Calculated properties

Within r2SCAN meta-GGA, a substitutional Sn impurity at the As site (site 2 of 3) in SrPt4As6 (C2/c) (1 in 24) is found to have a unit-cell parameter a of 8.674 Å, a b lattice parameter of 8.395 Å, a cell length c of 12.10 Å, an average distance from the impurity site to the 4 nearest atoms of 2.594 Å and a volumetric strain based on volume per atom of 1.091 %.
Within r2SCAN+D3(BJ), Hf2Zr2S3Se5 (P1) is found to have a unit-cell parameter a of 3.724 Å, a b lattice parameter of 6.447 Å and a cell length c of 12.71 Å.
Within r2SCAN meta-GGA, Ba4SSe3 (R-3m) is found to have a unit-cell parameter a of 4.660 Å and a cell length c of 45.67 Å.
Within r2SCAN meta-GGA, a substitutional Na impurity at the Ag site in Ag2InSnTe4 (I-42m) (1 in 8) is found to have a unit-cell parameter a of 6.602 Å, a cell length c of 13.09 Å, an average distance from the impurity site to the 4 nearest atoms of 2.988 Å and a volumetric strain based on volume per atom of 1.433 %.
antifluorite Mg2Ge (Fm-3m) was studied in r2SCAN meta-GGA, where its unit-cell parameter a equals 6.366 Å. In the lab, Mg2Ge (Fm-3m) shows a = 6.39 Å.
A substitutional Pt impurity at the Pd site in YPdAu4 (R3m) (25% Pt) was studied in r2SCAN meta-GGA, where its unit-cell parameter a equals 5.439 Å, its cell length c equals 13.34 Å, its average distance from the impurity site to the 6 nearest atoms equals 2.737 Å and its volumetric strain based on volume per atom equals 0.181 %.
Within r2SCAN meta-GGA, a substitutional Sb impurity at the Te site (site 2 of 5) in Hg7Se2Te5 (P1) (1 in 10) is found to have a unit-cell parameter a of 4.525 Å, a b lattice parameter of 7.901 Å, a cell length c of 13.80 Å, an average distance from the impurity site to the 4 nearest atoms of 2.736 Å and a volumetric strain based on volume per atom of -0.457 %.
Within r2SCAN+D3(BJ), Bi4Sb2SeTe8 (Cm) is found to have a unit-cell parameter a of 22.50 Å, a b lattice parameter of 4.322 Å, a cell length c of 10.74 Å, a theoretical density of 7.128 g/cm3, a nearest-neighbor distance averaged over all atoms of 3.011 Å and a β angle of the conventional unit cell of 103.5 °.
A substitutional P impurity at the N site in Zr2InN (P21/m) (1 in 8) was studied in r2SCAN meta-GGA, where its unit-cell parameter a equals 3.301 Å, its b lattice parameter equals 4.707 Å, its cell length c equals 9.270 Å, its average distance from the impurity site to the 6 nearest atoms equals 2.466 Å and its volumetric strain based on volume per atom equals 2.790 %.
A substitutional I impurity at the S site (5-fold site) in Y2OS2 (P21/c) (1 in 16) was studied in r2SCAN meta-GGA, where its unit-cell parameter a equals 8.395 Å, its b lattice parameter equals 6.915 Å, its cell length c equals 6.880 Å, its average distance from the impurity site to the 5 nearest atoms equals 3.060 Å and its volumetric strain based on volume per atom equals 2.062 %.
A substitutional Si impurity at the C site in MAX-phase Mo2GaC (1 in 8) was studied in r2SCAN meta-GGA, where its unit-cell parameter a equals 3.112 Å, its cell length c equals 13.01 Å, its average distance from the impurity site to the 6 nearest atoms equals 2.344 Å and its volumetric strain based on volume per atom equals 3.022 %.
A (010) film of Sc6SiSe5 (about 12 Å thick ({110} on the underlying cubic axes)) was studied in DFT (PBEsol), where its unit-cell parameter a equals 6.609 Å, its b lattice parameter equals 6.626 Å, its nearest-neighbor distance averaged over all atoms equals 2.618 Å and its thickness between the outermost atoms equals 9.814 Å.
Within r2SCAN meta-GGA, a substitutional Cd impurity at the Ca site in CaFePN (P4/nmm) (1 in 8) is found to have a unit-cell parameter a of 3.642 Å, a cell length c of 8.012 Å, an average distance from the impurity site to the 5 nearest atoms of 2.504 Å and a volumetric strain based on volume per atom of -0.233 %.
Within r2SCAN meta-GGA, B2 ScIr is found to have a unit-cell parameter a of 3.212 Å, a theoretical density of 11.89 g/cm3, a nearest-neighbor distance averaged over all atoms of 2.781 Å and a shortest interatomic distance of 2.781 Å. As measured, it has a = 3.206 Å.
Sn substituting for Pb in SrYPb6 (Fm-3m) (1 in 24) was studied in r2SCAN meta-GGA, where its unit-cell parameter a equals 9.843 Å, its average distance from the impurity site to the 12 nearest atoms equals 3.455 Å and its volumetric strain based on volume per atom equals -0.315 %.
A substitutional Re impurity at the Nb site (site 1 of 2) in niobium diselenide (P63/mmc) (1 in 12) was studied in r2SCAN+D3(BJ), where its unit-cell parameter a equals 3.463 Å, its cell length c equals 25.12 Å and its volumetric strain based on volume per atom equals 0.218 %.
Within r2SCAN meta-GGA, In substituting for Al (site 1 of 2) in ScAlN2 (P3m1) (1 in 8) is found to have a unit-cell parameter a of 3.336 Å, a cell length c of 10.54 Å, an average distance from the impurity site to the 4 nearest atoms of 2.150 Å and a volumetric strain based on volume per atom of 2.510 %.
Within DFT (PBEsol), diniobium carbide (Pnma) is found to have a unit-cell parameter a of 10.87 Å, a b lattice parameter of 3.073 Å and a cell length c of 4.948 Å.
A substitutional Ni impurity at the Cu site in BaCuPS4 (I-4) (1 in 4) was studied in r2SCAN meta-GGA, where its unit-cell parameter a equals 6.838 Å, its cell length c equals 7.761 Å, its average distance from the impurity site to the 4 nearest atoms equals 2.231 Å and its volumetric strain based on volume per atom equals -1.350 %.
Within r2SCAN meta-GGA, a substitutional Mg impurity at the In site in Hf2Pd3In (P-3m1) (1 in 6) is found to have a unit-cell parameter a of 4.642 Å, a cell length c of 11.47 Å, an average distance from the impurity site to the 14 nearest atoms of 3.013 Å and a volumetric strain based on volume per atom of -0.371 %.
A substitutional Se impurity at the O site (next to 4 La) in La3AgO6 (P2/m) (16.7% Se) was studied in r2SCAN meta-GGA, where its unit-cell parameter a equals 4.146 Å, its b lattice parameter equals 6.075 Å, its cell length c equals 7.377 Å, its average distance from the impurity site to the 4 nearest atoms equals 2.849 Å and its volumetric strain based on volume per atom equals 16.22 %.
Within HSE06 hybrid DFT, FrAgSnCl2F4 (C2) (remark: doubtful: two programs disagree under PBEsol) is found to have a unit-cell parameter a of 6.696 Å.
A substitutional Bi impurity at the Y site (next to 2 As and 4 Se) in Y4AsSe3 (I4/mmm) (1 in 16) was studied in r2SCAN meta-GGA, where its unit-cell parameter a equals 5.827 Å, its cell length c equals 11.69 Å, its average distance from the impurity site to the 6 nearest atoms equals 3.146 Å and its volumetric strain based on volume per atom equals 2.944 %.
Within r2SCAN meta-GGA, a substitutional P impurity at the N site (next to 1 Si) in HfGe4SiN8 (R3m) (1 in 32) is found to have a unit-cell parameter a of 5.940 Å, a cell length c of 14.46 Å, a mean dopant–nearest-neighbour distance of 2.140 Å and a volumetric strain based on volume per atom of 2.564 %.